Computed values

[BEEF-vdW] Ga1 La1 N1 Pt1 in P4/nmm: V/N = 18.2 Å^3/atom
[HISS] Ba1 Fe1 La2 in R3m: V/N = 37.2 Å^3/atom
[MACE-MPA-0 (machine-learned potential)] B2 Ru1 in Pmmn: V/N = 8.9 Å^3/atom; vs expt.: volume 8.97 Å³/atom (diffraction)
[r2SCAN] Cu2 O4 Sc1 Tl1 in P-6m2, 2 + 2 superlattice: V/N = 14.0 Å^3/atom
[PBEsol] Cd1 Ga2 O5 Zn1 in R3m, 1 + 1 superlattice: V/N = 11.7 Å^3/atom
[LDA] Ag4 S1 Se4 Si2 Te1 in Cm, 1 + 1 superlattice: V/N = 23.2 Å^3/atom
[BEEF-vdW] Nb2SiB in P63/mmc: V/N = 14.5 Å^3/atom
[r2SCAN] Fe1 Ir1 La2 Pd2 Sb4 in P21/m, 2 + 2 superlattice: V/N = 21.8 Å^3/atom
[PET-OMat-S (machine-learned potential)] Al1 Pt2 in I4/mmm: V/N = 14.9 Å^3/atom
[r2SCAN] MgZnPN3 in Cm, 2 + 2 superlattice: V/N = 10.6 Å^3/atom
[PET-OMat-S (machine-learned potential)] N1 Nb2 Zr1 in P4/nmm: V/N = 15.6 Å^3/atom
[PBEsol] Fe2PtPdGe2 in P4mm: V/N = 13.6 Å^3/atom
[r2SCAN+D3(BJ)] CdI2-type SiS2: V/N = 18.1 Å^3/atom; vs expt.: SiS2 (I-42d): volume 21.34 Å³/atom (diffraction)
[r2SCAN+rVV10] Cd2 Cs1 Rb1 Sb2 in P4mm: V/N = 35.1 Å^3/atom
[MACE-MPA-0 (machine-learned potential)] Ge2 La2 Ti1 Zr1 in P-4m2: V/N = 24.3 Å^3/atom
[rev-vdW-DF2] TiSeHBr in R3m: V/N = 16.7 Å^3/atom
[r2SCAN] Bi1 Ca2 Cu2 Sb1 in P-4m2, 1 + 1 superlattice: V/N = 23.6 Å^3/atom
[EAM (force field)] Ta2 Ti1 W1 in P4/mmm: V/N = 17.2 Å^3/atom
[HSE06] Sr2AgHgBi2 in P3m1, 2 + 2 superlattice: V/N = 31.9 Å^3/atom
[LDA] VCrN in P31m, 1 + 1 superlattice: V/N = 9.5 Å^3/atom
[PBEsol] HfZrCoNi in Amm2: V/N = 15.7 Å^3/atom
[BEEF-vdW] ScAgCdP2 in P3m1: V/N = 19.9 Å^3/atom
[r2SCAN] Fe1 Ga1 Mn1 Ni4 Si1 in P4mm, 2 + 2 superlattice (remark: doubtful: it relaxed to a cell whose proportions differ from the given one's by over 8%): V/N = 11.5 Å^3/atom
[HSE06] Y2NiRh in Pmmn, 2 + 2 superlattice: V/N = 21.6 Å^3/atom
[PBEsol] MnFe2 in Fmmm: V/N = 10.7 Å^3/atom
[PBEsol] Al1 As1 Cs1 H1 in P3m1: V/N = 24.2 Å^3/atom
[LDA] Co1 Ir1 Nb2 Si2 in P-4m2, 2 + 2 superlattice: V/N = 15.5 Å^3/atom
[r2SCAN] CuAl2-type Cr2B: V/N = 9.2 Å^3/atom; vs expt.: volume 9.67 Å³/atom (diffraction)
[PBEsol] Zr4C in Pm-3m: V/N = 19.2 Å^3/atom
[r2SCAN+SOC] Ag4 Ba2 Ge1 Si1 Zn2 in Pmm2, 1 + 1 superlattice: V/N = 22.9 Å^3/atom
[SevenNet-0 (machine-learned potential)] In1 N2 Sc1 in P-4m2, 1 + 1 superlattice: V/N = 15.3 Å^3/atom
[PBEsol] TaNbIr6 in P-3m1, 2 + 2 superlattice: V/N = 14.6 Å^3/atom